Calculated properties

Within GGA-PBEsol, GdNiO2 (space group P4/mmm) (at 8 GPa) is found to have an average DOS within approximately ±0.2 eV of the Fermi level of 0.339 states/eV per atom, a ⟨v_F⟩ of 4.573 10⁵ m/s, a near-E_F spin polarization of -4.49 % and a maximum local spin moment of 6.846 μB.

Experimentally, CdF3K (Pnma) has a volume of 16.13 Å³/atom (diffraction). cubic perovskite CdF3K was studied in SevenNet-l3i5 (machine-learned potential), where its volume equals 18 Å³/atom.

Within r²SCAN, RbRhS2 (space group R3m, No. 160) is found to have an elastic constant C13 of 39.35 GPa, an elastic constant C33 of 107.9 GPa, an elastic constant C44 of 32.71 GPa, a ν (Hill average) of 0.273, a longitudinal acoustic velocity (polycrystalline average) of 4.944 km s⁻¹ and a transverse wave speed c_T in a polycrystalline solid of 2.762 km s⁻¹.

Within HSE06+D3, C10H16N2Se2 (space group P-1, No. 2) (P = 1 GPa) is found to have a volume of 10 Å³/atom.